At the HSE06+D3(BJ) level, In$_{4}$SeS$_{3}$ [Pm] shows a calculated band gap of 1.5 eV.
According to LAK, hexagonal lithium peroxide [P6$_{3}$/mmc] (biaxially strained by +1.6% in the (10$\bar{1}$0) plane, cell otherwise fixed) has a calculated band gap of 2.9 eV. When unstrained LiO (P63/mmc) is measured, the optical gap is 3.0 eV (powder, 295 K, UV/Vis diffuse reflectance).
According to HSE03+SOC, TaW5Rh2 [P-4m2] has a calculated band gap of 0.0 eV.
At the HSE12s level, RbNaGa$_{2}$Si$_{2}$ [P4mm] (constrained to the RbNaAl$_{2}$Si$_{2}$ lattice) shows a calculated band gap of 0.0 eV.